PBEsol run on GdAuCu₄ (#216), zinc incorporated on the copper sublattice, site fraction 1/16 finished: lattice parameter a = 7.055 angstrom, average of the 6 shortest interatomic distances from the doping site = 2.508 angstrom, change in cell volume per atom = 0.684 %
r²SCAN run on La4IrO7 (C2/m) finished: lattice parameter a = 13.62 angstrom, unit-cell edge length b = 3.936 angstrom, lattice parameter c = 9.493 angstrom
r²SCAN run on YHfSb (P4/nmm) finished: lattice parameter a = 4.286 angstrom, lattice parameter c = 8.175 angstrom
r²SCAN run on Ca₂Au₃Bi (#191) finished: lattice parameter a = 9.664 angstrom, lattice parameter c = 3.582 angstrom
r²SCAN run on K4Ta3NbO12 (Im-3m) finished: lattice parameter a = 7.984 angstrom
r²SCAN run on Ga3AlP2As2 (Pm) finished: lattice parameter a = 5.553 angstrom, unit-cell edge length b = 3.935 angstrom, lattice parameter c = 7.875 angstrom
r²SCAN run on Ti3Ge (I4/mmm), Si substituting for Ge, 1 in 9 finished: lattice parameter a = 3.870 angstrom, lattice parameter c = 8.550 angstrom, average of the 12 shortest interatomic distances from the doping site = 2.811 angstrom, change in cell volume per atom = -0.340 %
r²SCAN run on Ir3Rh5 (P4/mmm) finished: lattice parameter a = 2.696 angstrom, lattice parameter c = 15.30 angstrom, theoretical density = 16.29 g/cc, average nearest-neighbour interatomic distance = 2.683 angstrom, shortest interatomic distance = 2.679 angstrom
r²SCAN run on NbAu₂ (#191), scandium incorporated on the niobium sublattice, site fraction 1/9 finished: lattice parameter a = 4.667 angstrom, lattice parameter c = 2.756 angstrom, average of the 14 shortest interatomic distances from the doping site = 3.011 angstrom, change in cell volume per atom = 0.679 %
r²SCAN run on α-NiMoO₄ (#12) finished: lattice parameter a = 9.559 angstrom, unit-cell edge length b = 8.747 angstrom, lattice parameter c = 7.626 angstrom, interaxial angle β in the conventional cell = 114.0 deg; vs measured: a = 9.592, b = 8.755, c = 7.655 Å (powder, X-ray diffraction, on the paper's own axes)
r²SCAN+D3(BJ) run on Sb4S3Te3 (P2/m) finished: lattice parameter a = 6.908 angstrom, unit-cell edge length b = 4.085 angstrom, lattice parameter c = 10.21 angstrom, theoretical density = 5.630 g/cc, average nearest-neighbour interatomic distance = 2.753 angstrom, interaxial angle β in the conventional cell = 98.50 deg
r²SCAN run on Zr₃RhPd₂Al₃ (#189) finished: lattice parameter a = 7.089 angstrom, lattice parameter c = 3.630 angstrom, theoretical density = 7.046 g/cc, average nearest-neighbour interatomic distance = 2.670 angstrom, shortest interatomic distance = 2.543 angstrom
r²SCAN run on CrHfCN (#8) finished: lattice parameter a = 5.435 angstrom, unit-cell edge length b = 3.162 angstrom, lattice parameter c = 5.284 angstrom
r²SCAN run on Ca₂Pt₇GaP₃ (#22), selenium incorporated on the phosphorus sublattice (4-fold site), site fraction 1/12 finished: lattice parameter a = 5.667 angstrom, unit-cell edge length b = 5.668 angstrom, lattice parameter c = 27.40 angstrom, average of the 4 shortest interatomic distances from the doping site = 2.480 angstrom, change in cell volume per atom = 1.011 %
r²SCAN run on Hf₃ZrBi₂P₂ (#156), scandium incorporated on the zirconium sublattice, site fraction 1/4 finished: lattice parameter a = 3.844 angstrom, lattice parameter c = 13.42 angstrom, average of the 3 shortest interatomic distances from the doping site = 2.611 angstrom, change in cell volume per atom = 0.099 %
HSE06 run on thortveitite-type Sc₂Ge₂O₇, selenium incorporated on the germanium sublattice, site fraction 1/8 finished: lattice parameter a = 6.537 angstrom, unit-cell edge length b = 8.683 angstrom, lattice parameter c = 4.976 angstrom, change in cell volume per atom = 1.315 %
r²SCAN run on In₅Ga₂P₄As₃ (#8), sulfur incorporated on the phosphorus sublattice (site 3 of 4), site fraction 1/12 finished: lattice parameter a = 7.194 angstrom, unit-cell edge length b = 4.162 angstrom, lattice parameter c = 23.97 angstrom, average of the 4 shortest interatomic distances from the doping site = 2.639 angstrom, change in cell volume per atom = 0.779 %
r²SCAN run on SrZnSb₂ (#129), yttrium incorporated on the strontium sublattice, site fraction 1/8 finished: lattice parameter a = 4.407 angstrom, lattice parameter c = 11.34 angstrom, average of the 12 shortest interatomic distances from the doping site = 3.496 angstrom, change in cell volume per atom = -1.702 %
PBEsol run on Fe4GaAl5 (P4/mmm) finished: lattice parameter a = 2.915 angstrom, lattice parameter c = 14.41 angstrom
PBEsol run on TaNb₂MoCo₈ (#115) finished: lattice parameter a = 4.679 angstrom, lattice parameter c = 6.615 angstrom
r²SCAN run on La₅AuSn₂ (#55), antimony incorporated on the tin sublattice, Sb doping level: 25% finished: lattice parameter a = 8.411 angstrom, unit-cell edge length b = 12.96 angstrom, lattice parameter c = 4.858 angstrom, average of the 9 shortest interatomic distances from the doping site = 3.456 angstrom, change in cell volume per atom = -0.348 %
r²SCAN run on Ga₄NAs₃ (#6) finished: lattice parameter a = 6.228 angstrom, unit-cell edge length b = 3.796 angstrom, lattice parameter c = 6.594 angstrom
r²SCAN run on CuAl₂Se₃I (#8), cadmium incorporated on the copper sublattice, Cd doping level: 25% finished: lattice parameter a = 13.19 angstrom, unit-cell edge length b = 4.010 angstrom, lattice parameter c = 7.052 angstrom, average of the 4 shortest interatomic distances from the doping site = 2.693 angstrom, change in cell volume per atom = 3.443 %
r²SCAN run on Ca₃Mg₃In₂ (#189) finished: lattice parameter a = 7.997 angstrom, lattice parameter c = 4.256 angstrom, theoretical density = 2.978 g/cc, average nearest-neighbour interatomic distance = 3.169 angstrom, shortest interatomic distance = 3.131 angstrom